crystal	space group	case	theory	remark	theoretical band gap [eV]	observed
ordered W0.5Mo0.5STe	Pm, #6	-	DFT (LDA)	-	0.36	-
OSiSr3	Imma, #74	-	DFT (r2SCAN)	-	0.41	OSiSr3 (Pnma): band gap = 0.84 eV (powder, diffuse reflectance)
Ga5P2As2Sb	C2	(100) surface, 17.9 Å film	hybrid DFT (HSE06)	-	1.60	-
La3Al2Ga2	Immm	-	hybrid DFT (HSE06)	-	0.00	-
AgHgS	C2/m, #12	-	hybrid DFT (HSE06)	-	1.92	-
L12 Tl3Yb	-	(111) facet, film thickness 5.4 Å	MVS	4f levels left out	0.00	-
Ag2Br6Mo	R-3, #148	-	hybrid DFT (HSE06)	doubtful	0.30	-
AlRu2Si	P4/mmm, #123	(110) facet, film thickness 6.2 Å	hybrid DFT (HSE06)	-	0.00	-
Zr2VCN2	Imm2	-	AM05	-	0.00	-
C2Y3	R-3m, #166	-	hybrid DFT (HSE06)	-	0.00	-
AgNi2Si	P4/mmm, #123	(110) facet, film thickness 7.7 Å	hybrid DFT (HSE06)	-	0.00	-
ordered Sc0.4In0.2Al0.4N	Imm2, #44	(010) facet, film thickness 8.8 Å	AM05	-	1.50	-
hexagonal H3HoO3	-	(0001) facet, film thickness 3.5 Å	hybrid DFT (HSE06)	doubtful: the cells may be in different spin or electronic states, so their differences needn't come from the stated change	5.64	-
Al5S8	F-43m, #216	(001) facet, film thickness 9.8 Å	hybrid DFT (HSE06)	-	0.00	-
chalcopyrite P2SiZn	I-42d, #122	-	GW (G0W0 from HSE06)	-	2.16	band gap = 2.1 eV (chalcopyrite, earlier experiments on single crystals)
Hg2O4Te	P2/c, #13	-	mBJ	-	1.37	-
CuMo	P4/mmm, #123	(110) facet, film thickness 5.4 Å	HISS	-	0.00	-
α-BaCu2S2	-	(001) facet, film thickness 20.4 Å	hybrid DFT (HSE06)	-	1.78	bulk BaCu2S2 (α, Pnma): band gap = 2.3 eV
Al8Rh	I4/mmm, #139	(101) facet, film thickness 10.7 Å	HSEsol	-	0.00	-
InPd8	I4/mmm, #139	-	DFT (PBEsol)	-	0.00	-
Ba2CuN2	I4/mmm, #139	(100) facet, film thickness 8.0 Å	DFT (r2SCAN)	-	0.00	-
ScSi	Pnma	(001) surface, 7.9 Å film	WC	-	0.00	bulk ScSi (Cmcm): band gap = 0 eV (metallic, no gap)
Al2AsBP2	I-4m2, #119	(100) facet, film thickness 3.6 Å	DFT (r2SCAN)	-	1.93	-
AuNSr2	R-3m, #166	-	hybrid DFT (HSE06)	-	1.20	-
AcLaS4	Cm, #8	(010) facet, film thickness 10.3 Å	hybrid DFT (HSE06)	-	2.91	-
Pt8Ru	I4/mmm, #139	(110) facet, film thickness 5.9 Å	GAM	-	0.00	-
FH7O2V4	P1, #1	-	vdW-DF2	-	0.17	-
N3WY	Ama2, #40	-	HSE12	-	2.85	-
Cu2S3Si	Imm2, #44	(100) facet, film thickness 10.9 Å	HISS	-	2.09	bulk Cu2S3Si (phase not stated): band gap = 2.56 eV
PdIn2	Fddd	(010) surface, 9.8 Å film	hybrid DFT (HSE06)	-	0.00	-
AsBa3PS8	P3m1, #156	-	PBE0-1/3	-	3.76	-
Cl4Cs2I2Pd	I4/mmm, #139	(100) facet, film thickness 12.1 Å	hybrid DFT (HSE06)	-	1.94	-